Calculated properties

Within PBEsol, β-brass (ZnCu) is found to have a cell volume per atom of 12 A^3/atom. Experiment gives ZnCu (Pm-3m) a volume of 12.77 Å³/atom (diffraction).